Simulation summary

In the lab, AlGaO3 (alloy, R-3c) shows a band gap of 6.45 eV (film, XPS energy-loss onset). PBEsol gives rhombohedral AlGaO<sub>3</sub> in R-3 a calculated band gap of 3.38 eV.
PBE predicts that orthorhombic CdSnAsP in I2<sub>1</sub>2<sub>1</sub>2<sub>1</sub> has a calculated band gap of 0.00 eV.
Experiment gives bulk NaSb (P21/c) a band gap of 0.82 eV. PBEsol gives the monoclinic NaSb(0 0 1) surface in P2<sub>1</sub>/c (5.5 Å film) a calculated band gap of 1.18 eV.
Experiment gives bulk AlSb (zincblende, F-43m) a band gap of 1.6 eV (0 K). LDA gives the cubic AlSb(1 1 0) surface (11.0 Å film) a calculated band gap of 0.51 eV.
PBEsol predicts that an ultrathin sheet of monoclinic W<sub>2</sub>MoS<sub>3</sub>Se<sub>3</sub> in Cm (2 layers) has a calculated band gap of 1.21 eV.
r²SCANh predicts that orthorhombic CsYCdN<sub>2</sub> in P222 has a calculated band gap of 1.18 eV.
HSE06@PBE gives orthorhombic GeSi<sub>3</sub> in Imm2 a calculated band gap of 0.89 eV.
r²SCAN gives trigonal CSi<sub>5</sub> in P3m1 a calculated band gap of 0.00 eV.